First-principles data

Formula  Symmetry  Case  Method  Remark  Calculated smallest direct gap [eV]  measured
trigonal GaAl2NP2  P3m1, No. 156  -0.5% biaxial strain in the (0001) plane  HSE06 hybrid DFT  doubtful: the cell may not be fully relaxed  0.832  -
cubic BAs  F-43m  -1% uniaxial strain along [001]  evGW0@r2SCAN  -  4.205  unstrained BAs (zinc blende, F-43m): smallest direct gap 4.12 eV (300 K, spectroscopic ellipsometry)
rhombohedral Ba2BiSbO6  R-3, No. 148  -1% biaxial strain in the (0001) plane  HSE06 hybrid DFT  -  4.002  -
rhombohedral Sr2ScBiO6  R-3, No. 148  on the lattice of Ba2ScBiO6  HSE06 hybrid DFT  -  3.521  -
InS  R-3m  -2% biaxial strain in the (0001) plane  B1WC  -  1.994  unstrained InS (orthorhombic, Pnnm): smallest direct gap 2.58 eV (single crystal, 10 K, optical absorption)
YAgPb2S4  P2/m  on the lattice of YAgSn2S4  DFT (PBEsol)  -  1.101  -
tetragonal Ga2S2Te  I41md, No. 109  +1.5% biaxial strain in the (110) plane, other dimensions held  MS0  -  2.586  -
monoclinic Zn3PCl3  Pm, No. 6  -  WC  -  1.812  -